First-principles data

Q: What does HSE give for dolomite CaMgC2O6?
A: The theoretical direct band gap is 7.683 eV.

Q: What does DD-r2SCANH give for CO2-III (Cmce) (at 2 GPa)?
A: The theoretical direct band gap is 12.46 eV.

Task: estimate the HSE result for Cs2AlGaC4O12 (P-1) (under uniaxial strain of +2% in the [100] direction).
Answer: theoretical direct band gap 6.097 eV and median photon energy hν for optical transitions 14.75 eV

Task: estimate the MS1 result for Ca2ZrO4 (I4/mmm).
Answer: theoretical direct band gap 3.895 eV

Task: estimate the RS-DDH result for Ag3TlHfS4 (P-43m).
Answer: theoretical direct band gap 3.834 eV

Experiment gives CuInS2 (I-42d) a band gap of 1.56 eV (powder, optical transmission).
Task: estimate the HSE result for roquesite (CuInS2).
Answer: theoretical direct band gap 1.234 eV

Q: What does TPSS give for Ga5Al3As8 (Amm2)?
A: The theoretical direct band gap is 1.152 eV.

Q: What does HSE give for Ti3Si5C8 (P3m1) (-1% biaxial strain in the (11-20) plane)?
A: The theoretical direct band gap is 1.510 eV, the ΔE vs. the undeformed cell is 3.227 meV per atom and the average in-plane stress (σ_xx + σ_yy)/2 (tensile > 0) is -4.443 GPa.